[DFT (PBEsol)] scheelite-type ZrSiO4: mean atomic volume = 10 Å3/atom [experiment: volume = 9.81 Å³/atom (diffraction)]
[r2SCAN+rVV10] Mg2CdAs2 (space group Fdd2), (110) surface: surface formation energy = 0.7 J/m²